Benchmark for C5H5NBrCl (P-1)

Volume
- calculated, r²SCAN+D4: 12.76 Å³/atom
- measured: 13.22 Å³/atom (295 K, diffraction)